YFe₂IrB₂ (yttrium iron iridium boride) (space group R-3m, rhombohedral) / r²SCAN / maximum local moment m_max 2.18 μB / saturation magnetisation μ_0M_s 0.00 T / Fermi-level spin polarization magnitude 0.00 % / energetic preference for ferromagnetism over the lowest-lying alternative ordering -35.2 meV per magnetic atom
K2O (space group Pnma) / r²SCAN / theoretical density 2.64 g/cm3 / E_compound − E_competing phases 28 meV/atom / atomisation energy per atom 2.65 eV per atom [expt.: K2O (Fm-3m): cohesive energy 2.73 eV per atom; K2O (phase not stated): density 2.32 g/cm³ (293 K, cubic)]
K₃LiGe₄ (potassium lithium germanide) (space group Pnma, orthorhombic) / HSE06 / computed band gap E_g 1.69 eV
Sr2InAlO5 (space group P21/c) / r²SCAN / theoretical density 5.23 g/cm3 / E_compound − E_competing phases 10 meV/atom / atomisation energy per atom 5.47 eV per atom
Li₂MgFeO₄ (lithium magnesium iron oxide) (space group Pmn2₁, orthorhombic) / r2SCAN+U / formation enthalpy -2.03 eV per atom
V₇Mg₃Si₅O₂₀ (space group C2/m, monoclinic), (1 0 0) slab / r2SCAN+U (remark: may be polar) / E_surf 2.06 J/m²
W-Fe compound WFe (space group Pm-3m, cubic) / the calculation of magnetocrystalline anisotropy (cubic symmetry alone, to second order) / magnetic anisotropy energy density K calculated self-consistently with r²SCAN 0.00 MJ/m³ / magnetocrystalline anisotropy energy per magnetic site in r2SCAN with self-consistent spin-orbit coupling 0.000 meV / self-consistent anisotropy field B_a at the r2SCAN level 0.0 T / upper bound on (BH)_max from self-consistent r2SCAN 0 kJ/m³ / κ (magnetic hardness, r2SCAN, self-consistent) 0.00
CrTaN2 (space group R3m) / r²SCAN / average volume per atom 9.8 Å3/atom
Ba₂BiGaO₆ (barium bismuth gallium oxide) (space group Fm-3m, cubic), (3 1 1) slab / r²SCAN / E_surf 0.90 J/m²
Ag₃InHfO₅ (silver indium hafnium oxide) (space group P31m, trigonal) / r²SCAN / theoretical density 7.76 g/cm3 / E_compound − E_competing phases 19 meV/atom / atomisation energy per atom 4.82 eV per atom
ZrTiO4 (space group C2/m) / r²SCAN / shear modulus 54 GPa / tensile modulus 145 GPa [expt.: ZrTiO4 (alloy, Pbcn): Young's modulus 161 GPa (impulse excitation on ceramics of several porosities)]
Pt₃P₇ (platinum phosphide) (space group R-3, rhombohedral) / r2SCAN+rVV10 / theoretical density 7.55 g/cm3 / E_compound − E_competing phases 370 meV/atom / atomisation energy per atom 4.67 eV per atom / density of states at the Fermi level 0.48 per eV per atom
KSr₂Ni₂O₆ (potassium strontium nickel oxide) (space group C2/c, monoclinic) / r2SCAN+U / bulk modulus B_0 113 GPa
TcMoTaHf₃Ba₆O₁₈ (space group P6₃mc, hexagonal) / r²SCAN / formation enthalpy -3.23 eV per atom
ZnNiFeInO5 (space group P3m1) / r2SCAN+U / formation enthalpy -1.58 eV per atom
Hf-Nb compound Hf₅Nb₃ (space group Pmmn, orthorhombic) / r²SCAN / average volume per atom 20.7 Å3/atom